{"compound": "trinickel boride(001) slab", "space_group": "Pnma, orthorhombic", "system": "nonmagnetic calculation", "method": "r²SCAN", "specific surface energy [J/m2]": 2.5}
{"compound": "zinc pyroarsenate", "space_group": "Fd3̄m, cubic", "method": "G₀W₀@r²SCAN", "minimum direct gap from r²SCAN-based G₀W₀ [eV]": 3.72, "Eg,dir − Eg (G0W0 on r2SCAN) [eV]": 0.38}
{"compound": "pyrite-type MgSe₂", "method": "diffusion Monte Carlo on cohesion (with LDA's fixed nodes, against r²SCAN+rVV10)", "DMC correction to the cohesive energy [eV/atom]": -0.17}
{"compound": "InBiTe", "space_group": "Pnma, orthorhombic", "method": "HSE", "calculated minimum direct band gap [eV]": 0.96}
{"compound": "Rh₃PuB₂", "space_group": "P6/mmm, hexagonal", "method": "r²SCAN", "V/N [Å3/atom]": 13}
{"compound": "columbite calcium metaniobate", "method": "HSE", "ΔEf [eV/atom]": -3.0, "experimental value": "formation enthalpy = -2664 kJ/mol (powder, 298.15 K)"}
{"compound": "corundum-type dirhodium trioxide(0001) slab", "method": "r²SCAN", "specific surface energy [J/m2]": 1.6}
{"compound": "ZnAg₂SiO₄", "space_group": "Pc, monoclinic", "method": "r²SCAN+rVV10", "calculated minimum direct band gap [eV]": 1.12}
{"compound": "barium aluminum oxide", "space_group": "P6₃22, hexagonal", "method": "r²SCAN", "ΔEf [eV/atom]": -3.3, "experimental value": "BaAl2O4 (P63): formation enthalpy = -2324 kJ/mol, or -3.441 eV/atom (298 K, Kubaschewski's thermochemical tables)"}
{"compound": "VTiO₃(011̄2) slab", "space_group": "R3̄, rhombohedral", "method": "r²SCAN", "specific surface energy [J/m2]": 1.4}
{"compound": "Co₆Y₁₂Te(111) slab", "space_group": "Im3̄, cubic", "method": "r²SCAN", "remark": "perhaps lowered by a distortion", "specific surface energy [J/m2]": 1.1}
{"compound": "InCd₂CuSe₄", "space_group": "Cm, monoclinic", "method": "r²SCAN", "magnetic moment per atom [μB per atom]": 0.0}